With r2SCAN, we obtain for Mg2Co2Sn (P4/mbm) a cell volume per atom of 17.0 Å^3/atom. Calculations on Ca2Pd4ZnSn3 (P-4m2) with r2SCAN yield a cell volume per atom of 21.5 Å^3/atom. Calculations on Eu1 Lu2 Po4 (#10) with r2SCAN+rVV10 yield a cell volume per atom of 36.4 Å^3/atom. Calculations on NaCl-type RaO with r2SCAN yield a cell volume per atom of 23.5 Å^3/atom. Calculations on C$_7$H$_8$BrCuNO (#2) with r2SCAN+rVV10 yield a cell volume per atom of 10.2 Å^3/atom. In the lab, it shows a volume of 10.66 Å³/atom (150 K, diffraction). With r2SCAN, we obtain for Ca2 Pd17 (#166) a cell volume per atom of 16.8 Å^3/atom. With r2SCAN, we obtain for Ga2 Pt3 Yb1 (#191) a cell volume per atom of 17.6 Å^3/atom. With r2SCAN, we obtain for As2 Ni7 Pd2 (#2) a cell volume per atom of 12.2 Å^3/atom. With r2SCAN+rVV10, we obtain for Fr2 I6 In1 Y1 (#225) a cell volume per atom of 48.9 Å^3/atom. With r2SCAN+rVV10, we obtain for C16H8Br2O4 (C2/c) a cell volume per atom of 11.4 Å^3/atom. Calculations on Al1 Cu1 Pd1 Rh1 (#216) with r2SCAN yield a cell volume per atom of 13.2 Å^3/atom. Calculations on Eu3 Hg1 O1 (#221) with r2SCAN+rVV10 yield a cell volume per atom of 24.5 Å^3/atom. With r2SCAN, we obtain for Ba1 Mg2 O7 Ti2 (#44) a cell volume per atom of 11.5 Å^3/atom. With r2SCAN, we obtain for Ca1 Pt2 Si4 (#62) a cell volume per atom of 16.1 Å^3/atom. Calculations on Br2 Cl6 Mo1 Tl3 (#2) with r2SCAN+U+rVV10 yield a cell volume per atom of 27.7 Å^3/atom. With r2SCAN, we obtain for Cr1 Mn1 Ni2 (#119) a cell volume per atom of 11.9 Å^3/atom. Calculations on KTlSnTe2 (C2/m) with r2SCAN+rVV10 yield a cell volume per atom of 37.5 Å^3/atom. Calculations on Mg1 Se8 Zr4 (#12) with r2SCAN yield a cell volume per atom of 24.7 Å^3/atom. With r2SCAN, we obtain for La1 Mg5 (#65) a cell volume per atom of 25.9 Å^3/atom. Calculations on Ac2 Ca1 In1 N1 (#123) with r2SCAN+rVV10 yield a cell volume per atom of 28.3 Å^3/atom. Calculations on Au1 Pd2 Se3 (#164) with r2SCAN yield a cell volume per atom of 20.0 Å^3/atom. Calculations on In1 Mo1 Nb6 (#200) with r2SCAN yield a cell volume per atom of 18.1 Å^3/atom. Calculations on S (#9) with r2SCAN+rVV10 yield a cell volume per atom of 29.9 Å^3/atom. In experiments on S (Fddd), the volume is 25.52 Å³/atom (diffraction). With r2SCAN+rVV10, we obtain for Br1 Ga1 Se1 (#31) a cell volume per atom of 27.4 Å^3/atom. Calculations on Bi2 Ca1 Rh2 (#11) with r2SCAN yield a cell volume per atom of 23.5 Å^3/atom. With r2SCAN, we obtain for Ga2 Ge1 Sr5 (#140) a cell volume per atom of 34.1 Å^3/atom. With r2SCAN, we obtain for Mg1 Ni1 Y1 (#12) a cell volume per atom of 20.5 Å^3/atom. Calculations on Mo1 W14 Zr1 (#65) with r2SCAN yield a cell volume per atom of 16.1 Å^3/atom. Calculations on PbCd3(CO3)4 (R32) with r2SCAN yield a cell volume per atom of 12.5 Å^3/atom. Calculations on Au1 Mg1 Sc2 (#123) with r2SCAN yield a cell volume per atom of 20.3 Å^3/atom. With r2SCAN, we obtain for Ag2 Mn1 Se6 V2 (#12) a cell volume per atom of 23.3 Å^3/atom. Calculations on Fe4 Mo1 Ni1 (#216) with r2SCAN yield a cell volume per atom of 12.1 Å^3/atom.